First-principles data

ScOBiS2 in P4/nmm was studied in MACE-MPA-0+D3(BJ) (machine-learned potential) (remark: doubtful: the cell is unstable against strain in DFT), where its incompressibility equals 77 GPa.

Within DFT (PBE), ordered Bi2Se0.5S2.5 in P21/m is found to have an atomic volume of 27.0 Å^3/atom.

Experiment gives Zr0.5Ti0.5Se2 (P2/m) at ambient pressure a volume of 23.13 Å³/atom (diffraction). ordered Zr0.5Ti0.5Se2 in P-4m2 (2 GPa) was studied in DFT (PBEsol), where its atomic volume equals 21.5 Å^3/atom.

Within DFT (PBEsol), Ge2SbS2I3 in Cmcm (at 2 GPa) is found to have a conduction-band effective mass of 0.20 m₀.

Within SevenNet-0 (machine-learned potential), CrFeO3 in R3c (ε_biax = -1% in the (0001) plane) is found to have an atomic volume of 10.3 Å^3/atom.

Measurements on YAlO3 (perovskite, Pnma) find a formation enthalpy of -1813.4 kJ/mol, or -3.7589 eV/atom (298 K). cubic perovskite YAlO3 in Pm-3m was studied in DFT (PBE), where its E_form equals -3.17 eV/atom.

Within DFT (r2SCAN), ScTaO4 in Pc (ε_biax = +2% in the (010) plane) is found to have a calculated band gap Eg of 3.48 eV.

Pt2Si3C3Sn2 in P3m1 (on the lattice of Ge2Si3C3Sn2) was studied in rVV10, where its electronic DOS in a window of about ±0.2 eV centered on the Fermi energy equals 0.359 states/eV per atom.

ordered Mg0.625Zn0.375O in R3m (ε_biax = +0.5% in the (0001) plane) was studied in DFT (PBE), where its atomic volume equals 10.0 Å^3/atom.

Within PBE+U, KFeF4 in Cmcm is found to have an a of 3.982 Å, a b of 12.46 Å and a c of 7.755 Å.

LiCrF4 in I41/amd was studied in DFT (PBE), where its ρ equals 3.329 g/cm3, its mean nearest-neighbour (NN) spacing equals 1.884 Å, its a equals 6.268 Å, its c equals 6.852 Å and its average distance from the Cr site to its 4 nearest neighbors equals 1.915 Å.

Cr2PAs in P-6m2 was studied in r²SCAN+rVV10, where its electronic DOS in a window of about ±0.2 eV centered on the Fermi energy equals 0.531 states/eV per atom, its mean carrier speed at the Fermi energy equals 4.497 10⁵ m/s, its spin polarization around the Fermi energy equals 41.52 % and its largest atomic spin magnetic moment equals 2.866 μB.

InGa5P6 in Cm (+1.2% shear deformation between [100] and [001]) was studied in DFT (PBE), where its calculated band gap Eg equals 1.05 eV.

Mg3Zr3Tl2 in Amm2 was studied in MACE-MPA-0 (machine-learned potential), where its incompressibility equals 61 GPa.

Li2CdSn in Fm-3m was studied in DFT (PBE), where its atomic volume equals 18.8 Å^3/atom.

In3GaO6 in R3 (+3% shear strain between [11-20] and [0001]) was studied in DFT-LDA, where its conduction-band effective mass equals 0.14 m₀.

Si5C7 in Amm2 (1.5 GPa) was studied in DFT-LDA, where its atomic volume equals 12.1 Å^3/atom.

In experiments on ZrSe2 (P-3m1), the optical gap is 1.2 eV (C6 (CdI2 type), 298 K). 1T-ZrSe2 in P-3m1 was studied in B3LYP, where its calculated band gap Eg equals 1.37 eV.

BeCd4Se2Te3 in Cm was studied in revTPSS, where its atomic volume equals 29.8 Å^3/atom.

VW2MoS8 in P-6m2 (lattice fixed to that of NbW2MoS8) was studied in rVV10, where its net spin moment equals 0.07 μB/atom.

Within hybrid DFT (HSE06), Mg2WGeO6 in R3 is found to have a calculated minimum vertical band gap of 2.810 eV.

NaAgO in P42/mmc was studied in DFT (PBE) (remark: doubtful: it includes the strain energy of another functional's geometry), where its total-energy difference E − E(ordered F-43m) equals -10.56 meV/atom.

Within PBEsol0, In3P2As in I-4m2 is found to have a calculated band gap Eg of 1.25 eV.

PbSi4C5 in R3m was studied in GFN1-xTB (tight binding), where its calculated band gap Eg equals 1.87 eV.

As measured, Si3N4 (P63/m) has an electronic permittivity of 4 and a refractive index of 2.04 (β, single crystal, at 589 nm, along c, immersion). Within DFT-LDA, β-Si3N4 in P63/m (input structure in space group P63/m) is found to have a relative permittivity εr (electronic contribution, averaged over directions) of 4.290, a static refractive index n(0) averaged over directions of 2.071 and a birefringence n∥ − n⊥ relative to the optic axis of 0.019.

Within RPBE, BaAl2TiO6 in I-42m is found to have an atomic volume of 11.4 Å^3/atom.

In experiments on AlAs (F-43m), the volume is 22.67 Å³/atom (diffraction). zinc-blende AlAs in F-43m was studied in DFT (r2SCAN), where its atomic volume equals 22.9 Å^3/atom.

Pb2NbTiO6 in P4/mmm (ε_biax = +2.4% in the (110) plane) was studied in PET-OMat-S (machine-learned potential), where its energy relative to the unstrained structure equals 12.27 meV/atom and its average of the two in-plane principal stresses (tension taken as positive) equals 6.029 GPa.

ordered GaSe0.75S0.25 in P3m1 (ε_biax = -1% in the (0001) plane) was studied in PET-OMat-S+D3(BJ) (machine-learned potential), where its atomic volume equals 23.3 Å^3/atom.

InGaMgO4 in R3m was studied in DFT (PBEsol), where its E_form equals -2.11 eV/atom.

Within DFT (PBE), Sc3BPb in Pm-3m (+3% shear deformation between [110] and [001]) is found to have an electronic DOS in a window of about ±0.2 eV centered on the Fermi energy of 0.277 states/eV per atom, an energy relative to the unstrained structure of 3.400 meV/atom and a shear stress τ of 1.763 GPa.

ordered Zr0.75Hf0.25Se2 in Pmm2 was studied in PBE+D3(BJ), where its ρ equals 5.815 g/cm3, its mean nearest-neighbour (NN) spacing equals 2.596 Å, its a equals 3.732 Å, its b equals 10.71 Å, its c equals 7.745 Å and its average distance from the Hf site to its 6 nearest neighbors equals 2.670 Å.